HSE06+D3 run on zinc-blende CdTe (space group F-43m) finished: C33 = 56.9 GPa, C44 = 20.6 GPa, C66 = 20.6 GPa [measured: C44 20.4 GPa (cubic)]
PBEsol run on FeB-type hafnium monosilicide (space group Pnma, orthorhombic) finished: enthalpy of formation = -0.9 eV/atom [measured: formation enthalpy -34 kcal/mol (298 K, listed as formation energy)]
vdW-DF-cx run on AgIO3 (space group Pca21) finished: cell volume per atom = 15 A^3/atom [measured: volume 15.94 Å³/atom (diffraction)]
revPBE run on MnGa₄ (space group Im3̄m, cubic) (remark: in its own antiferromagnetic order) finished: magnetization M = 0.0 μ_B/atom
r²SCANh run on Pb₄FeSb₆S₁₄ (space group P2₁/c, monoclinic) finished: lattice parameter along the a axis = 4.090 Å, cell length b = 19.407 Å, cell length c = 15.763 Å, β angle = 92.00 degrees
revPBE run on lithium triniobate (space group P2₁/c, monoclinic) finished: static relative permittivity = 39 [measured: static permittivity 34]
HSE06+D3 run on alpha-SnS (space group Pnma) finished: enthalpy of formation = -0.5 eV/atom [measured: formation enthalpy -100 kJ/mol]
PBE0 run on LiSrAlF6 (space group P-31c) finished: computed E_gap = 10.5 eV [measured: optical gap 10.4 eV (optical absorption edge)]
QSGW with the vertex run on tin hexaselenohypodiphosphate (space group P2₁/c, monoclinic), r2SCAN+rVV10 optimized structure finished: computed smallest direct band-gap energy E_g,dir = 2.22 eV [measured: band gap 1.73 eV (single crystal)]
vdW-DF-cx run on hexagonal close-packed zinc metal finished: cell volume per atom = 14 A^3/atom [measured: volume 15.21 Å³/atom (diffraction)]
r2SCAN run on 1T-hafnium(IV) telluride (space group P3̄m1, trigonal) finished: cohesive energy = 4.63 eV/atom
MS2 run on CsLaP₄O₁₂ (space group P2₁, monoclinic) finished: lattice parameter along the a axis = 7.247 Å, cell length b = 9.332 Å, cell length c = 8.865 Å, β angle = 99.49 degrees
SCAN run on copper diphosphide (space group P2₁/c, monoclinic) finished: lattice parameter along the a axis = 5.748 Å, cell length b = 4.771 Å, cell length c = 7.488 Å, β angle = 112.44 degrees [measured: a = 5.8, b = 4.806, c = 7.526 Å (X-ray diffraction, on the paper's own axes)]
PBE run on alpha-copper indium selenide finished: lattice parameter along the a axis = 5.870 Å, cell length c = 11.815 Å [measured: a = 5.785, c = 11.56 Å (chalcopyrite, 298 K)]
PBE run on rhodochrosite (manganese(II) carbonate) (space group R3̄c, rhombohedral) finished: cell volume per atom = 11 A^3/atom [measured: volume 10.29 Å³/atom (295 K, diffraction)]
HSE06 run on caesium bismuth bromide (space group P3̄m1, trigonal), r2SCAN+rVV10 optimized structure finished: computed E_gap = 3.1 eV [measured: band gap 2.59 eV (undoped)]
r2SCAN run on filled skutterudite CeRu₄P₁₂ finished: cohesive energy = 4.88 eV/atom
revPBE+D3 run on fluorite cerium(IV) oxide finished: C33 = 338 GPa, C44 = 52.0 GPa, C66 = 52.0 GPa [measured: C44 60 GPa (Brillouin scattering)]
vdW-DF-cx run on B2 caesium chloride finished: cell volume per atom = 34 A^3/atom [measured: volume 35.04 Å³/atom (diffraction)]
HSE06 run on hausmannite (trimanganese tetroxide) finished: computed smallest direct band-gap energy E_g,dir = 2.95 eV
r²SCAN+rVV10 run on MgFe2O4 (space group Imma) finished: magnetization M = 0.0 μ_B/atom [measured: MgFe2O4 (spinel, Fd-3m): saturation moment per atom 0.157 μB (0 K)]
revPBE+D3 run on chromium diantimonide (space group Pnnm, orthorhombic) (remark: D3 may have made this false; in its own antiferromagnetic order) finished: magnetization M = 0.0 μ_B/atom [measured: CrSb2 (I4/mcm): saturation moment per atom 0.4 μB (saturation moment)]
r²SCAN, corrected for spin-orbit coupling run on Cs₂ZnSn₃Se₈ (space group P2₁2₁2₁, orthorhombic) finished: enthalpy of formation = -0.8 eV/atom
AM05 run on cubic thallous iodide (remark: too near zero to be told from an imaginary frequency) finished: frequency of the q = 0 transverse optical mode = 16.9 cm-1 [measured: zone-centre TO phonon 52 cm⁻¹ (CsCl type)]
rev-vdW-DF2 run on potassium monoferrite (space group Pbca, orthorhombic) (remark: in its own antiferromagnetic order) finished: magnetization M = 0.0 μ_B/atom
rVV10 run on NaIn(TeO₃)₂ (space group Pbca, orthorhombic) finished: lattice parameter along the a axis = 8.292 Å, cell length b = 13.848 Å, cell length c = 10.812 Å [measured: a = 8.265, b = 13.568, c = 10.673 Å (298 K, diffraction, on the paper's own axes)]
PET-OMATPES (a learned potential that was trained on r²SCAN), at its own relaxed structure and not DFT's run on zincblende gallium(III) antimonide finished: cell volume per atom = 29 A^3/atom
vdW-DF3-opt2 run on tetragonal sodium tetrahydroborate (space group P4₂/nmc, tetragonal) finished: enthalpy of formation = -0.3 eV/atom [measured: NaBH4 (Fm-3m): formation enthalpy -188.6 kJ/mol (298 K)]
r²SCAN+D4 run on cubic CABB finished: lattice parameter along the a axis = 11.293 Å [measured: a = 11.271 Å]
MS2 run on bismuth copper selenium oxide (space group P4/nmm, tetragonal) finished: enthalpy of formation = -0.6 eV/atom
PBEsol run on CeRhAs (space group Pnma, orthorhombic) finished: C33 = 228 GPa, C44 = 42.8 GPa, C66 = 45.0 GPa
r²SCANh run on marcasite-type iron diselenide (space group Pnnm, orthorhombic) finished: Debye temperature = 487 K [measured: Debye temperature 366 K (calorimetric, near 0 K, from T^3 law)]